Calculated properties

r²SCAN gives a thin (110)-oriented layer of LiZnP (thickness: approx. 14 Å) a conduction band minimum below the vacuum level of 2.82 eV.
GGA-PBEsol predicts that a (010) film of V2O5 (about 12 Å thick, with S for the outermost O) has a conduction band minimum below the vacuum level of 5.58 eV.
PBE+D3(BJ) gives the (100) surface of Mg2Sn3O8 (space group C2/m) (14.8 Å film) a conduction band minimum below the vacuum level of 4.14 eV.
PW91 predicts that the 2H-Si (0001) surface (H-terminated 9.5 Å slab) has a conduction band minimum below the vacuum level of 3.81 eV.
Experiment gives InSe (layered, R3m) an electron affinity of 4.45 eV (few layers). LDA gives a nanosheet of epsilon-InSe (3-layer) a conduction band minimum below the vacuum level of 5.07 eV.
r²SCAN gives the SnGe3 (11-20) surface (space group R3m, No. 160) (H-terminated 4.2 Å slab) a conduction band minimum below the vacuum level of 3.11 eV.
HSE06@PBE gives a sheet of Sn2S3Se (space group P21/m) (1 layer) a conduction band minimum below the vacuum level of 4.91 eV.
PBEsol+D3 gives the LiAlO2 (001) surface (space group P41212, No. 92) (9.4 Å thick layer) a conduction band minimum below the vacuum level of 2.56 eV.